DFT results

compound, space group, case, functional, remark, result, expt.
tetragonal PdNiGe, P4/nmm, -0.75% biaxial strain in the (110) plane, r²SCAN, -, "density of states within about 0.2 eV of the Fermi energy 0.159 states/eV per atom; strain energy E_s 1.536 meV/atom; average in-plane normal stress (+ tensile, − compressive) -2.479 GPa", -
Hg4MgZnSeTe5, Cm, -, r²SCAN, doubtful: the gap is so narrow that the bands may be inverted, CBM effective mass 0.03 mₑ, -
orthorhombic Sc4CS2, Cmmm, -, GGA-PBEsol, -, E_form -1.41 eV atom⁻¹, -
Mn3FeCo2Ni2, C222, -, MEAM (force field), -, volume 11.6 Å^3/atom, -
orthorhombic Y2IrSi, Amm2, -, HISS, -, density of states within about 0.2 eV of the Fermi energy 0.438 states/eV per atom; mean magnitude of the group velocity on the Fermi surface 4.085 10⁵ m/s, -
Zn2Sn2SbP3, C2, -, GGA-PBEsol, -, transverse wave speed c_T in a polycrystalline solid 2.660 km s⁻¹; Debye temperature from elastic wave velocities 304.6 K, -
tetragonal CsLiMnTe2, I-4m2, -1.6% biaxial strain in the (001) plane, HSEsol, not the ground state; without LO-TO splitting, top zone-centre optical mode 330 1/cm, -
trigonal TaNbSi2C4, P3m1, -, PET-OMat-S (machine-learned potential), without LO-TO splitting, top zone-centre optical mode 724 1/cm, -
trigonal BaLa2Se3, P-3m1, -, LDA+SOC, doubtful: it includes the strain energy of another functional's geometry, E_form -2.03 eV atom⁻¹, -
orthorhombic CoGaAl2, Cmcm, -, HISS, -, volume 13.6 Å^3/atom, -
trigonal HfTi2Te6, P-31m, -, r²SCAN+rVV10, -, E_form -0.87 eV atom⁻¹, -
tetragonal LiCd2AlO4, I-42m, on the lattice of LiZn2AlO4, HSE, -, theoretical bandgap energy 3.10 eV, -
trigonal Mg2In2S3Te2, P-3m1, -, MACE-MPA-0+D3(BJ) (machine-learned potential), -, lowest q = 0 optical phonon frequency ν_opt (minus sign if imaginary) 22.71 1/cm, -
TlSbF4, C2, +1% biaxial strain in the (001) plane, GGA-PBEsol, doubtful: it relaxed to a cell whose proportions differ from the given one's by over 8%, "strain energy E_s 0.245 meV/atom; average in-plane normal stress (+ tensile, − compressive) 0.194 GPa", -
B1 GaP, -, -, WC+SOC, -, density of states within about 0.2 eV of the Fermi energy 0.535 states/eV per atom; mean magnitude of the group velocity on the Fermi surface 8.271 10⁵ m/s, -
monoclinic ordered ScSe0.5Te0.5, C2/m, -, r²SCAN+D3(BJ), -, volume 22.4 Å^3/atom, -
tetragonal Mg4CuGa, I422, -, HSE, without LO-TO splitting, top zone-centre optical mode 266 1/cm, -
CaMgPtGaO6, R3, -, MACE-MPA-0 (machine-learned potential), -, E_form -1.86 eV atom⁻¹, -
triclinic RbHgBiBr3Cl3, P1, -, r²SCAN+D4, -, theoretical minimum direct band gap 3.168 eV, -
trigonal VZrS3Te, P3m1, -, HSE06+D3(BJ), -, density of states within about 0.2 eV of the Fermi energy 0.156 states/eV per atom; degree of spin polarisation around E_F 41.79 %; shear modulus (VRH average) 25.71 GPa; VRH Young's modulus 64.13 GPa; elastic stiffness c11 116.4 GPa; elastic stiffness c12 41.68 GPa, -
orthorhombic LaGeN2F, Cmcm, -, GGA-PBEsol, -, E_form -1.16 eV atom⁻¹, -
tetragonal PdNiGa, P4/nmm, -, GGA-PBEsol, -, resistivity ρ at 300 K 10.4 μΩ·cm, -
2H-SnS2, P-3m1, -, rVV10, -, "Tr(κ_L)/3 at room temperature 7.772 W/m·K; κ_L (⊥ c, 300 K) 10.57 W/m·K; κ_l,avg (300 K, no isotope scattering) 7.899 W/m·K", "SnS2 (P-3m1): thermal conductivity = 3.45 W/(m K) (nanostructure, 16 nm, in the basal plane, 295 K, microfabricated thermoelectric measurement platform)"
tetragonal ordered In0.2Ga0.8P, I-4, -, GGA-PBEsol, -, harmonic mean of the directional hole effective masses 0.194 mₑ; shear modulus (VRH average) 47.78 GPa; VRH Young's modulus 119.7 GPa; elastic stiffness c11 134.7 GPa; elastic stiffness c12 48.41 GPa, -